Crystal	Space group	Case	expt.	Method	Remark	Result
SnFe3	P63/mmc, #194	+1% biaxial strain parallel to (10-10), zero out-of-plane strain	unstrained SnFe3 (P63/mmc): ordered moment = 2.27 μB (single crystal, for Fe, 2 K, SQUID saturation magnetisation per Fe)	DFT (PBEsol)	-	density of states within about 0.2 eV of the Fermi level 0.654 states/eV per atom; spin polarisation near the Fermi level -4.81 %; largest spin moment on one atom 2.279 μB; energy relative to the unstrained cell 3.068 meV/atom; mean in-plane stress, positive in tension 3.514 GPa
MnSr3O	Pm-3m, #221	-	-	r2SCAN+rVV10	-	density of states within about 0.2 eV of the Fermi level 0.727 states/eV per atom; largest spin moment on one atom 4.485 μB
CuLu2O4	I4/mmm, #139	at the lattice parameters of Gd2CuO4	-	DFT (PBEsol)	-	density of states within about 0.2 eV of the Fermi level 0.100 states/eV per atom
WO2	Fm-3m	-	-	r2SCAN+D3(BJ)	doubtful	density of states within about 0.2 eV of the Fermi level 1.541 states/eV per atom; energy relative to the R3m structure 492.3 meV/atom
Sc4SbTe3	Pmm2, #25	-	-	r2SCAN meta-GGA	-	density of states within about 0.2 eV of the Fermi level 0.571 states/eV per atom; shear modulus (Hill average) 40.14 GPa; Young's modulus (Hill average) 100.4 GPa; Poisson's ratio (Hill average) 0.251; longitudinal speed of sound in a polycrystal 4.685 km/s; transverse speed of sound in a polycrystal 2.703 km/s
TaGe	F-43m	-	-	mBEEF	-	density of states within about 0.2 eV of the Fermi level 0.746 states/eV per atom; mean Fermi velocity 4.130 10⁵ m/s
MnAl2Ge	Cmcm	+3% biaxial strain in the (010) plane	-	optB86b-vdW	-	density of states within about 0.2 eV of the Fermi level 0.459 states/eV per atom; largest spin moment on one atom 0.000 μB
Al2PtRhFe2Ti2	P-4m2, #115	-	-	r2SCAN meta-GGA	doubtful	density of states within about 0.2 eV of the Fermi level 0.318 states/eV per atom; spin polarisation near the Fermi level 98.29 %; largest spin moment on one atom 1.143 μB
ThCuPO	P4/nmm	-	-	BEEF-vdW	-	density of states within about 0.2 eV of the Fermi level 0.047 states/eV per atom
Al3NiCoIrZr3	P-6, #174	+3.6% biaxial strain parallel to (0001)	-	MS0	-	density of states within about 0.2 eV of the Fermi level 0.425 states/eV per atom
Ti2N2Te	P-3m1, #164	-	-	r2SCAN meta-GGA	-	density of states within about 0.2 eV of the Fermi level 0.290 states/eV per atom; shear modulus (Hill average) 62.89 GPa; Young's modulus (Hill average) 162.2 GPa; elastic constant C11 242.5 GPa; elastic constant C12 141.1 GPa; elastic constant C13 62.54 GPa
Pt5Rh2	C2/m, #12	[100] axis strained uniaxially by +2%	-	MS-PBEl	-	density of states within about 0.2 eV of the Fermi level 1.768 states/eV per atom
niccolite (NiAs)	-	-	-	WC	-	density of states within about 0.2 eV of the Fermi level 0.579 states/eV per atom; mean Fermi velocity 5.385 10⁵ m/s
RhTi2	I4/mmm, #139	+3% strain along [001], no Poisson relaxation	-	DFT (PBEsol)	-	density of states within about 0.2 eV of the Fermi level 0.477 states/eV per atom; mean Fermi velocity 4.097 10⁵ m/s; energy relative to the unstrained cell 9.861 meV/atom; uniaxial stress, positive in tension 6.816 GPa
Al4IrPt2Cu	Cmmm, #65	-	-	WC	-	density of states within about 0.2 eV of the Fermi level 0.367 states/eV per atom
InScY2P4	I-4m2, #119	-	-	GAM	-	density of states within about 0.2 eV of the Fermi level 0.079 states/eV per atom